DFT results

Compound, Symmetry, Method, Result, observed
TiK2Rb2SiF12, P-3m1, DFT-r2SCAN, elastic shear modulus 15 GPa; E-modulus 39 GPa, -
InAgS2, R-3m, r2SCANh, formation energy from the elements -0.56 eV per atom, -
zavaritskite (BiOF), -, DD-RSH-CAM with spin-orbit coupling, calculated VBM–CBM gap 5.15 eV, "optical gap 3.67 eV (from a Tauc plot for an indirect gap, at an unstated temperature, by diffuse reflectance, on a powder)"
Mo3As5, C2/m, r2SCAN+rVV10, formation energy from the elements -0.28 eV per atom, -